Within hybrid DFT (HSE06), ordered CoAl$_{0.5}$In$_{0.5}$O$_4$ (No. 2) is found to have a net magnetic moment of 0.3 μB/atom. MnCr$_2$GeS$_6$ (No. 146) (ordering with R3 symmetry, 75% of pairs unlike) was studied in DFT (PBEsol), where its net magnetic moment equals 0.7 μB/atom. Within hybrid DFT (HSE06), Co$_2$Ni$_2$Cu$_3$ (No. 44) (under an applied pressure of 8 GPa) is found to have a net magnetic moment of 0.7 μB/atom. FeBi2 (I4/mcm) (spins up-up-down-down) was studied in rev-vdW-DF2, where its net magnetic moment equals 0.0 μB/atom. CaMgMn4O10 (Amm2) was studied in vdW-DF-cx (remark: not the ground state), where its net magnetic moment equals 0.7 μB/atom. Mg$_3$MnO$_4$ (No. 47) (+1.6% biaxial strain in (010), no Poisson relaxation) was studied in DFT-LDA, where its net magnetic moment equals 0.0 μB/atom. Within DFT (r2SCAN), B20-type MnGe (+3% uniaxial deformation along [001]) is found to have a net magnetic moment of 1.1 μB/atom. In the lab, unstrained MnGe (cubic B20 (FeSi type), P213) shows a saturation moment per atom of 1 μB (ceramic, high-field magnetisation). Pb$_2$MnTe$_4$ (No. 166) was studied in rev-vdW-DF2, where its net magnetic moment equals 0.5 μB/atom.